Simulation summary

compound  symmetry  expt.  method  remark  result
strontium metaniobate (SrNb2O6)  P-31m  SrNb2O6 (P21/c): volume 13.18 Å³/atom (diffraction)  DFT (r2SCAN)  -  volume 14.4 Å³/atom
Pd5InP  P4/mmm  -  r²SCAN + spin-orbit coupling  The undoped crystal's own electrons and holes change the coefficient by 10 μV/K or more up to 10²¹ per cm³ at 300 K, up to 10²¹ at 600 K and up to 10²¹ at 900 K, and the second set's often at heavier doping and lower temperature too. Those values, of which some even have their sign reversed, hang on the overlap, and on giving electrons and holes the same relaxation time. r2SCAN can close a real gap  thermoelectric power of the undoped crystal parallel to the a axis at 300 K -1 uV/K; thermoelectric power of the undoped crystal parallel to the a axis at 600 K -2 uV/K; thermoelectric power of the undoped crystal parallel to the a axis at 900 K -4 uV/K; c-axis Seebeck coefficient α_c (undoped, T = 300 K) -2 uV/K; c-axis Seebeck coefficient α_c (undoped, T = 600 K) -4 uV/K; c-axis Seebeck coefficient α_c (undoped, T = 900 K) -6 uV/K